At the PET-MAD-S 1.6+D3(BJ) (machine-learned potential) level, C6Cl4S4 in P21/c shows a formation energy of 0.09 eV per atom.
According to MACE-MPA-0 (machine-learned potential), Mo₇Ru in Im3̄m, #229 has a volume of 15.4 Å³ per atom.
According to DFT-HSE06, Ag₄Al₃La in R3̄m, #166 has a density of states within about 0.2 eV of the Fermi level of 0.299 states/eV per atom.
According to PBEsol+DMFT, β-dichromium nitride has a largest lasting moment of a d shell in the paramagnet of 0.444 μB, a largest instantaneous moment of a d shell of 2.060 μB and a mass enhancement of the quasiparticles of 1.529.
According to DFT-HSE06, SrAu3Ni2 in P6/mmm has a volume of 18.7 Å³ per atom.
According to DFT-r2SCAN, MgTe (magnesium telluride) in I4̄m2, #119 (lattice fixed to that of MnTe) has a mean distance to the nearest neighbour of 2.733 Å and a mean distance from the Mg site to its 4 nearest neighbours of 2.733 Å.
At the PBEsol+DMFT level, Fe₆Mn in C2/m, #12 (uniaxial [010] strain of +1%) (remark: not the ground state) shows a theoretical band gap of 0.00 eV.
According to DFT-PBEsol, rutile MnF2 in P42/mnm has a volume of 13.1 Å³ per atom. Experiment gives it a volume of 13.10 Å³/atom (diffraction).
At the DFT-PBEsol level, ordered Cd₀.₁₂₅Hg₀.₃₇₅Zn₀.₅S in P3m1, #156 shows a formation energy of -0.54 eV per atom.
At the SCAN level, B₃V in R3̄m, #166 shows a density of states within about 0.2 eV of the Fermi level of 0.150 states/eV per atom.
According to DFT-PBEsol, ordered Ga₀.₂₅Sc₀.₂₅In₀.₅N in I4̄m2, #119 has a volume of 11.5 Å³ per atom.
According to MACE-MPA-0 (machine-learned potential), Mn₆N₂SnZn in P4/mmm, #123 has a shear modulus (Hill average) of 62.33 GPa, a Young's modulus (Hill average) of 154.2 GPa, an elastic constant C11 of 177.8 GPa, an elastic constant C12 of 61.19 GPa, an elastic constant C13 of 58.17 GPa and an elastic constant C33 of 169.4 GPa.